{"formula": "spinel CdCr2Se4", "sg": "Fd-3m", "measured": "refractive index = 3.02 (spinel, 298 K)", "xc": "RPBE", "remark": "of the electrons alone, at long wavelengths", "refractive index": 3.49, "birefringence": 0.000}
{"formula": "rock-salt potassium bromide", "sg": "Fm-3m", "case": "lattice parameters and atomic positions from r2SCAN+rVV10", "measured": "refractive index = 1.5898 (at 404.656 nm, 295.15 K)", "xc": "r2SCAN+rVV10 with independent particles and HSE06's gap, at long wavelengths", "refractive index": 1.61, "birefringence": 0.000}
{"formula": "LiIO3", "sg": "P63", "measured": "refractive index = 1.883 (hexagonal, at 633 nm), size of the birefringence = 0.15 (α, single crystal, approximate, no - ne)", "xc": "PBE+D3", "remark": "of the electrons alone, at long wavelengths", "refractive index": 1.99, "birefringence": 0.134}
{"formula": "t-zirconium(IV) oxide", "measured": "ZrO2 (phase not stated): size of the birefringence = 0.07; ZrO2 (tetragonal, P42/nmc): refractive index = 2.05 (film, visible region, approximate)", "xc": "revPBE+D3", "remark": "of the electrons alone, at long wavelengths", "refractive index": 2.34, "birefringence": 0.142}
{"formula": "wolframite-type manganese(II) molybdate", "sg": "P2/c", "measured": "MnMoO4 (C2/m): refractive index = 2.11 (mean index, strongly birefringent)", "xc": "HSEsol", "remark": "of the electrons alone, at long wavelengths", "refractive index": 2.36, "birefringence": 0.231}
{"formula": "rutile zinc(II) fluoride", "case": "r2SCAN-optimized structure", "measured": "refractive index = 1.497 (rutile, single crystal)", "xc": "DFT (PBEsol)", "remark": "on the structure from r²SCAN, of the electrons alone, at long wavelengths", "refractive index": 1.62, "birefringence": 0.0337}
{"formula": "cadmium thioindate", "sg": "Fd-3m", "measured": "refractive index = 2.55", "xc": "r2SCAN0", "remark": "of the electrons alone, at long wavelengths", "refractive index": 2.40, "birefringence": 0.000}
{"formula": "CoGa2O4", "sg": "Imma", "case": "on the r2SCAN+D4 structure", "measured": "CoGa2O4 (spinel, Fd-3m): refractive index = 1.999 (single crystal, at 600 nm, ellipsometry)", "xc": "HSE06 hybrid DFT", "remark": "on the structure from r²SCAN+D4, of the electrons alone, at long wavelengths", "refractive index": 1.97, "birefringence": 0.0211}
{"formula": "phenacite-type lithium orthomolybdate", "xc": "HSE06 hybrid DFT", "remark": "of the electrons alone, at long wavelengths", "refractive index": 1.63, "birefringence": 0.00677}
{"formula": "rock-salt lithium hydride", "case": "r2SCAN-optimized structure", "measured": "refractive index = 1.9847 (at 589.2 nm, 298 K, prism refraction)", "xc": "r2SCAN with independent particles and r2SCAN's gap, at 589 nm", "refractive index": 2.05, "birefringence": 0.000}
{"formula": "CsCl-type thallium monobromide", "case": "lattice parameters and atomic positions from r2SCAN+rVV10", "measured": "refractive index = 2.418 (at 589 nm)", "xc": "r2SCAN+rVV10 with independent particles and G0W0's gap, at 589 nm", "refractive index": 2.39, "birefringence": 0.000}
{"formula": "Sm-211 (CuSm2BaO5)", "xc": "BLYP", "remark": "of the electrons alone, at long wavelengths", "refractive index": 2.52, "birefringence": 0.505}
{"formula": "ordered scheelite-type bismuth iron molybdate", "case": "lattice parameters and atomic positions from r2SCAN+rVV10", "xc": "HSE06 hybrid DFT", "remark": "on the structure from r²SCAN+rVV10, of the electrons alone, at long wavelengths", "refractive index": 2.28, "birefringence": 0.0967}
{"formula": "zinc-blende copper monobromide", "case": "crystal structure from r2SCAN with D4 dispersion", "measured": "refractive index = 2.116 (at 589 nm)", "xc": "r2SCAN meta-GGA", "remark": "of the electrons alone, at long wavelengths", "refractive index": 2.26, "birefringence": 0.000}
{"formula": "lithium metagermanate", "sg": "Cmc21", "case": "r2SCAN-optimized structure", "measured": "refractive index = 1.7 (at 589 nm)", "xc": "r2SCAN with independent particles and HSE06's gap, at long wavelengths", "refractive index": 1.67, "birefringence": 0.0279}
{"formula": "europium(III) tungstate", "sg": "C2/c", "xc": "HSEsol", "remark": "of the electrons alone, at long wavelengths", "refractive index": 1.95, "birefringence": 0.0405}